DFT results

BeHg₃S₄ (I4̄2m) (temperature: 300) was studied in PBEsol, where its lattice thermal conductivity κl parallel to c at T = 300 K from Boltzmann transport calculations with the PBEsol functional equals 0.85 W m-1 K-1.

Within PBEsol, defect chalcopyrite zinc gallium sulfide (I4̄) (temperature: 300) is found to have a lattice thermal conductivity κl parallel to c at T = 300 K from Boltzmann transport calculations with the PBEsol functional of 15.60 W m-1 K-1.

Mg₄Bi₂O₉ (P3̄c1) (temperature: 300, grain: 20) was studied in PBEsol, where its lattice thermal conductivity κl parallel to c at T = 300 K from Boltzmann transport calculations with the PBEsol functional equals 8.43 W m-1 K-1.

Within PBEsol, ordered CdSe₀.₈S₀.₂ (I4̄) (temperature: 300) is found to have a lattice thermal conductivity κl parallel to c at T = 300 K from Boltzmann transport calculations with the PBEsol functional of 6.87 W m-1 K-1.

rhombohedral LaAlO3 (R-3c) (temperature: 300) was studied in PBEsol, where its lattice thermal conductivity κl parallel to c at T = 300 K from Boltzmann transport calculations with the PBEsol functional equals 9.07 W m-1 K-1. Measurements on it find a thermal conductivity of 11.5 W/(m K) (295 K, dc heated bar).

ZnNa₂S₂ (Ibam) (temperature: 300, grain: 20) was studied in PBEsol, where its lattice thermal conductivity κl parallel to c at T = 300 K from Boltzmann transport calculations with the PBEsol functional equals 1.07 W m-1 K-1.

zinc-blende gallium monoarsenide (F4̄3m) (temperature: 300) was studied in PBEsol, where its lattice thermal conductivity κl parallel to c at T = 300 K from Boltzmann transport calculations with the PBEsol functional equals 38.04 W m-1 K-1. In the lab, it shows a thermal conductivity of 0.455 W/(cm K).

Within PBEsol, trirutile magnesium antimonate (temperature: 300, grain: 50) is found to have a lattice thermal conductivity κl parallel to c at T = 300 K from Boltzmann transport calculations with the PBEsol functional of 27.95 W m-1 K-1.